Computed values

LaScAlBiO6 (Pm) by PBEsol => volume 13 Å3/atom
LiAgTa2O6 (R32), -1.5% biaxial strain in the (0001) plane by PBEsol => volume 11 Å3/atom
CaBAs (C2/m) by PBEsol => volume 21 Å3/atom
Ba2InSbSe5 (Cmc21) by PBEsol => volume 29 Å3/atom; vs lab value: volume = 29.56 Å³/atom (153 K, diffraction)
CdPbO2 (P4/nmm) by rev-vdW-DF2 => volume 17 Å3/atom
Pb2HfTiO6 (R3m) by SevenNet-0 (machine-learned potential) => volume 14 Å3/atom
ordered Ge0.5Si0.5O2 (P-6m2) by rigid-ion Morse (force field) => volume 19 Å3/atom
Ba2SrSn3O9 (P4/mmm) by r2SCAN => volume 14 Å3/atom